Simulation summary

Q: What does DFT-PBEsol give for tetragonal ZrGeSi2S8 (No. 82)?
A: The mean atomic volume is 18 Å^3/atom.

Task: estimate the DFT-PBE result for Au2PbP2 (Cmcm).
Answer: mean atomic volume 22 Å^3/atom
Experiment gives it a volume of 20.64 Å³/atom (diffraction).

Q: What does PBE+D3(BJ) give for cubic SiO2 (silicon(IV) oxide) (No. 227) (+2.4% uniaxial strain along [001])?
A: The mean atomic volume is 18 Å^3/atom.
As measured, unstrained SiO2 (Fd-3m) has a volume of 15.04 Å³/atom (diffraction).

Q: What does DFT-PBEsol give for Fe2PtNi (Pmm2)?
A: The mean atomic volume is 12 Å^3/atom.

Task: estimate the DFT-PBEsol result for aurostibite (gold diantimonide).
Answer: mean atomic volume 25 Å^3/atom
Measurements on it find a volume of 24.60 Å³/atom (diffraction).

Task: estimate the DFT-PBE result for monoclinic ordered PtGe0.25Si0.75 (No. 6).
Answer: mean atomic volume 16 Å^3/atom

Q: What does PW91 give for cubic AuS (gold monosulfide) (No. 225)?
A: The mean atomic volume is 18 Å^3/atom.

Q: What does DFT-PBE give for rhombohedral CaB2SnO6 (No. 148)?
A: The mean atomic volume is 11 Å^3/atom.
In the lab, it shows a volume of 10.96 Å³/atom (diffraction).

Q: What does DFT-PBEsol give for rhombohedral Mn4MgS6 (No. 148) (-1.2% biaxial strain in the (0001) plane)?
A: The mean atomic volume is 15 Å^3/atom.

Q: What does SevenNet-0 (machine-learned potential) give for Sc2InGaSe6 (R3) (-1% biaxial strain in the (0001) plane)?
A: The mean atomic volume is 24 Å^3/atom.

Task: estimate the rigid-ion Morse (force field) result for B-type scandium(III) oxide (No. 12).
Answer: mean atomic volume 12 Å^3/atom
In the lab, Sc2O3 (Ia-3) shows a volume of 11.80 Å³/atom (diffraction).

Task: estimate the DFT-r2SCAN result for TiWSi4 (Amm2) (-2.4% biaxial strain in the (001) plane).
Answer: mean atomic volume 14 Å^3/atom

Q: What does DFT (LDA) give for cubic Ru2Gd (No. 227)?
A: The mean atomic volume is 17 Å^3/atom.

Task: estimate the DFT-PBEsol result for 27R-carborundum (+3% biaxial strain in the (0001) plane).
Answer: mean atomic volume 11 Å^3/atom
Measurements on unstrained SiC (27-layer polytype, R3m) find a volume of 10.34 Å³/atom (diffraction).

Q: What does DFT-PBEsol give for monoclinic Ge9Si2C5 (No. 6)?
A: The mean atomic volume is 16 Å^3/atom.

Q: What does DFT-r2SCAN give for orthorhombic NiCo3Si8 (No. 65) (-2% uniaxial strain along [010])?
A: The mean atomic volume is 13 Å^3/atom.